{"compound": "MgPb3S3Se", "space_group": "R3m", "system": "+3% biaxial strain in the (0001) plane", "method": "PET-MAD-S 1.6 (machine-learned potential)", "cell volume per atom [A^3/atom]": 25.8}
{"compound": "ordered Mg0.4Cd0.6Te", "space_group": "I-4m2", "method": "PBEsol", "cell volume per atom [A^3/atom]": 33.8}
{"compound": "C2H6Hg", "space_group": "P21/c", "system": "at 1.5 GPa", "method": "HSE06+D3", "cell volume per atom [A^3/atom]": 9.8}
{"compound": "delta-vanadium nitride", "system": "at 16 gigapascals", "method": "GFN1-xTB (tight binding)", "cell volume per atom [A^3/atom]": 7.6, "experiment": "VN (Fm-3m) at ambient pressure: volume = 8.79 Å³/atom (diffraction)"}
{"compound": "B4NP2As", "space_group": "Pmm2", "method": "LDA", "cell volume per atom [A^3/atom]": 14.0}
{"compound": "HfZr2Pt4Bi4", "space_group": "C2", "method": "MACE-MPA-0+D3(BJ) (machine-learned potential)", "cell volume per atom [A^3/atom]": 24.4}
{"compound": "NaScSn2O6", "space_group": "R3", "method": "PBEsol", "cell volume per atom [A^3/atom]": 12.1}
{"compound": "BiInF6", "space_group": "P3", "method": "r2SCAN", "cell volume per atom [A^3/atom]": 16.5}